First-principles data

## Rb2CdSnCl6 (space group R-3)
r2SCAN results
enthalpy of formation: -1.7 eV per atom

## α-AuO2F6
HSE06+D3(BJ) results
net magnetic moment μ: 0.1 μB/atom

## WMo2 (space group P-1), +3% biaxial strain in the (010) plane
PBEsol results
minimum optical phonon frequency ω_min at the Γ point (imaginary modes negative): 116.3 cm⁻¹

## PbAl4Sb4S (space group R3m)
r²SCAN+rVV10 results
theoretical E_gap: 0.7 eV

## InAu2Sb (space group Pm)
rev-vdW-DF2 results
atomic volume: 23 Å^3/atom

## KNaCaSn (space group F-43m)
PBEsol results
reciprocal of the direction-averaged inverse hole effective mass: 0.286 m_e
VRH shear modulus G: 16.12 GPa
polycrystalline Young's modulus (Hill): 38.95 GPa
elastic constant C11: 39.68 GPa
elastic constant C12: 13.52 GPa

## RbCo2P2 (space group I4/mmm)
r2SCAN results
enthalpy of formation: -0.6 eV per atom

## AgCuIn2Se4 (space group I-42m)
PBEsol results
bulk modulus B: 59 GPa

## InAuCu2Sn8 (space group I4/mmm)
HSE12s results
atomic volume: 25 Å^3/atom

## scheelite-type hafnium orthosilicate (space group I4_1/a)
BLYP results
atomic volume: 10 Å^3/atom
observed: HfSiO4 (I41/amd): volume = 10.73 Å³/atom (diffraction)

## BeGeN2 (space group I-42d)
MACE-MPA-0 (machine-learned potential) results
atomic volume: 9 Å^3/atom

## TiW5 (space group P-3m1)
EAM (force field) results
atomic volume: 16 Å^3/atom